Computed values

compound & space group & case & experimental value & functional & remark & result \\
\hline
Hf1 Mn2 O6 Ti1 & R3 & (0001) biaxial strain, ε = +0.5% & - & PBEsol & - & magnetic moment per atom 0.00 Bohr magnetons per atom \\
gallium monoarsenide & P6_3mc & using the InAs cell parameters & - & PBEsol & - & average nearest-neighbor distance 2.634 Å; Ga-site bond length averaged over the 4 nearest neighbours 2.638 Å \\
Hg4Zn4S7Se & P3m1 & -4.5% uniaxial strain along [0001] & - & HSE06 & - & computed Eg 1.22 eV \\
As1 F4 Na1 & R-3m & using the NaSbF4 cell parameters & - & LDA & - & computed smallest direct gap 3.780 eV \\
Cs2PbSnBr6 & P4/m & - & - & PET-OMat-S+D3(BJ) (machine-learned potential) & - & c44 5.26 GPa \\
Pb3 Se2 Te1 & C2/m & (001) biaxial strain, ε = +2% & - & GFN1-xTB (tight binding) & - & strain energy 7.686 meV atom⁻¹; mean in-plane stress σ∥ (positive = tensile) 2.252 GPa \\
Ge1 N16 Si11 & P1 & uniaxial strain ε = -1% along [001] & - & r2SCAN & - & computed Eg 5.07 eV \\
Ni6 Pd1 Pt1 & Pmm2 & - & - & EAM (force field) & - & V/N 11.7 Å^3/atom \\
magnesium germanium nitride & P3m1 & - & - & LDA & doubtful; without LO-TO splitting & ω_max(Γ) 836 cm^-1 \\
Ge4 Pt1 S1 Te4 & Cm & - & - & rVV10 & - & formation energy per atom -0.12 eV atom⁻¹ \\
Ge7 Si1 & Amm2 & uniaxial [010] strain of +2%, laterally clamped & - & Tersoff (force field) & - & strain energy 4.408 meV atom⁻¹; uniaxial stress (tension positive) 3.122 GPa \\
KLaTi2O6 & Amm2 & - & - & r2SCAN+rVV10 & - & computed Eg 2.51 eV \\
Mo3 Sb2 & R-3m & at 3 gigapascals & - & revTPSS & - & density of states within about 0.2 eV of the Fermi energy 0.755 states/eV per atom \\
In6 La1 & P4/nbm & uniaxial strain ε = +1.5% along [100] & - & PBEsol & doubtful & strain energy 1.654 meV atom⁻¹ \\
Re1 W3 & Immm & uniaxial [001] strain of +4.5%, laterally clamped & unstrained Re1 W3 (A15, Pm-3n): band gap 0 eV (a metal, no gap) & r2SCAN & - & computed Eg 0.00 eV \\
Br1 I1 Sn1 & - & two-dimensional structure & - & HSE06@PBE & - & computed smallest direct gap 3.329 eV \\
2H-WSSe & P63mc & - & - & TPSS & - & hole effective mass (harmonic mean over directions) 0.705 m₀ \\
Ca3Ag3P2Bi & P-6 & - & - & PET-OMat-S (machine-learned potential) & - & lowest optical phonon frequency at Γ (imaginary shown as negative) 56.43 cm^-1 \\
Ge1 Sn3 V4 & P2/m & - & - & r2SCAN & doubtful & density of states within about 0.2 eV of the Fermi energy 0.794 states/eV per atom; degree of spin polarisation around EF 5.72 %; maximum local spin moment 1.837 μ_B \\
C1 N1 Ta1 W1 & P-6 & - & - & PET-OMat-S (machine-learned potential) & - & V/N 11.5 Å^3/atom \\
Co1 Ni3 Si8 & Pmmm & ε_biax = +1.5% in the (001) plane, all other strains zero & - & vdW-DF2 & - & computed Eg 0.00 eV \\
N5 Nb1 Ti4 & R-3m & uniaxial strain ε = +1.6% along [0001] & - & PBEsol & - & V/N 9.6 Å^3/atom \\
cinnabar-type mercury(II) telluride & - & at 2 gigapascals & HgTe (zinc blende, F-43m): highest zone-centre phonon 116 cm⁻¹ (film, 1.5 K, resonant Raman scattering) & MACE-MPA-0 (machine-learned potential) & without LO-TO splitting & ω_max(Γ) 163 cm^-1 \\
Hf1 S1 Se1 & P3m1 & - & - & PBE+D3(BJ) & - & hole effective mass (harmonic mean over directions) 0.290 m₀ \\